DFT results

compound & space group & system & functional & remark & result & lab value \\
\hline
Cd$_{2}$SeTe & P3m1 & (11$\bar{2}$0) surface plane, 6.7 Å film & r²SCAN & - & mean nearest-neighbour (NN) spacing 2.658 Å; slab thickness between the outermost nuclei 5.045 Å; shortest interatomic distance 2.584 Å & - \\
HfN & I4/mmm & neutral nitrogen monovacancy, under -1% of biaxial strain in the (001) plane, 32-atom cell, Hf-rich & PET-OMat-S (machine-learned potential) & - & ΔE$_{f}$ -0.3 eV & - \\
Al$_{5}$Ag$_{2}$Ni & Pmm2 & (110) surface plane, 4.7 Å film & PBEsol & - & mean nearest-neighbour (NN) spacing 2.567 Å; slab thickness between the outermost nuclei 2.586 Å; shortest interatomic distance 2.405 Å & - \\
SnZrHf$_{2}$O$_{8}$ & I$\bar{4}$2m & - & mBJ & - & effective mass of electrons 1.37 m0 & - \\
InAlN2 & Pmn21 & (010) surface, 5.9 Å film & PBE & - & surface energy σ 3.1 J m-2 & - \\
MgSr$_{2}$H$_{6}$ & P$\bar{3}$m1 & (10$\bar{1}$0) surface plane, 18.7 Å film & r2SCAN+D4 & - & VBM depth below vacuum 3.0 eV & - \\
vacancy-ordered double perovskite PbCs$_{2}$Cl$_{6}$ & Fm$\bar{3}$m & (111) surface plane, 18.8 Å film & PBEsol & - & calculated smallest direct gap 1.469 eV & - \\
CaSrF$_{4}$ & P4/mmm & neutral calcium monovacancy, 48-atom cell, from the pure elements & SevenNet-0 (machine-learned potential) & - & ΔE$_{f}$ 12.0 eV & - \\
V$_{4}$TiSi$_{3}$ & I4/mcm & (101) surface plane, 10.6 Å film & PBE & - & mean nearest-neighbour (NN) spacing 2.463 Å; slab thickness between the outermost nuclei 9.034 Å; shortest interatomic distance 2.398 Å & - \\
L12 NiFe$_{3}$ & - & - & PBEsol & doubtful & near-Fermi-level density of states (DOS, window half-width ≈ 0.4 eV) 1.306 states/eV per atom; spin polarisation in the vicinity of the Fermi level -15.19 %; maximum local spin moment 2.321 Bohr magnetons & - \\
GaCo$_{4}$Mn$_{2}$Si & R$\bar{3}$m & - & PBEsol & - & a-axis length 3.955 Å; unit-cell edge length c 19.39 Å & - \\
NiSi & Pmmn & - & vdW-DF2 & doubtful: it relaxed to a cell whose proportions differ from the given one's by over 8% & E$_{form}$ -0.1 eV/atom & NiSi (Pnma): formation enthalpy -86.3 kJ/mol \\
Hf2ZrC3 & P-3m1 & (10-10) surface, 8.6 Å film & PBE & - & E$_{vac}$ − E$_{F}$ 3.9 eV & - \\
GaSb & - & (110) surface slab, about 9 Å thick & LDA & - & VBM depth below vacuum 4.8 eV & - \\
TaWMo2N4 & P2/m & neutral Ta vacancy, 32-atom cell, from the pure elements & MS2 & doubtful: it includes the strain energy of another functional's geometry & ΔE$_{f}$ 1.8 eV & - \\
MnFe2Ni3 & P2/m & - & LDA & doubtful: it includes the strain energy of another functional's geometry & E$_{form}$ 0.0 eV/atom & - \\
LiHg$_{3}$ & P6$_{3}$/mmc & (0001) surface plane, 7.2 Å film & PBE & doubtful & surface energy σ 0.4 J m-2 & - \\
GaTi$_{2}$As$_{3}$ & P$\bar{6}$m2 & neutral arsenic monovacancy (6-fold site), 24-atom cell & revPBE & - & near-Fermi-level density of states (DOS, window half-width ≈ 0.4 eV) 0.568 states/eV per atom & - \\
InMg & P4/mmm & (110) surface plane, 9.3 Å film & PBE & - & surface energy σ 0.5 J m-2 & - \\
Ag2CO3 & P21/m & - & r²SCAN & - & cell volume per atom 13 Å³ per atom & volume 12.57 Å³/atom (diffraction) \\
RuTiO$_{4}$ & Cmmm & (010) surface plane, 6.6 Å film & PET-OMat-S (machine-learned potential) & - & surface energy σ 0.5 J m-2 & - \\
B1 PbSe & - & (001) surface plane, 9.3 Å film & WC & - & calculated smallest direct gap 0.799 eV & bulk PbSe (rocksalt, Fm-3m): smallest direct gap 0.29 eV (300 K) \\
Si$_{6}$CSn$_{5}$ & Cm & - & PBEsol & - & near-Fermi-level density of states (DOS, window half-width ≈ 0.4 eV) 0.389 states/eV per atom & - \\
SnCu$_{2}$S$_{3}$ & Cc & (010) surface plane, 5.8 Å film & PBE & - & VBM depth below vacuum 4.9 eV & SnCu2S3 (Cc): ionisation energy 5.18 eV (powder, photoemission yield spectroscopy) \\
CdCl$_{2}$ & R$\bar{3}$m & nanosheet, 3 layers & LDA & - & CBM depth below vacuum 4.7 eV & - \\
SnSSe & P-3m1 & Bi substituting for Se, 1 in 8 & PBE+D3(BJ) & doubtful & unit-cell edge length c 11.86 Å; average bond length at the dopant site (3 nearest neighbors) 3.125 Å; relative change in volume per atom -0.014 % & - \\
AlCuSSe & Cc & - & PBE & - & a-axis length 7.767 Å; length of lattice vector b 7.768 Å; unit-cell edge length c 6.639 Å; mass density 4.095 g/cc; mean nearest-neighbour (NN) spacing 2.326 Å; conventional-cell β 125.3 ° & - \\
thortveitite-type Mg$_{2}$P$_{2}$O$_{7}$ & - & (110) surface plane, 10.0 Å film & PBE & doubtful: it includes the strain energy of another functional's geometry & surface energy σ 0.4 J m-2 & - \\
HfMoSe₃Te & P3m1 & - & r2SCAN+rVV10 & - & near-Fermi-level density of states (DOS, window half-width ≈ 0.4 eV) 0.350 states/eV per atom & - \\
VBiC$_{2}$ & P6$_{3}$mc & - & PBE+D3(BJ) & - & a-axis length 3.348 Å; unit-cell edge length c 13.62 Å; mass density 7.131 g/cc; mean nearest-neighbour (NN) spacing 2.018 Å; mean spacing of neighbouring layers 6.811 Å & - \\
Al4PAs3 & Amm2 & - & PBE & - & calculated largest spacing between adjacent energy levels near the Fermi level 1.343 eV; calculated E$_{LUMO}$ − E$_{HOMO}$ 1.343 eV & - \\
ferroelectric TaLiO$_{3}$ & - & (11$\bar{2}$0) surface plane, 7.7 Å film & PBE & - & CBM depth below vacuum 3.9 eV & - \\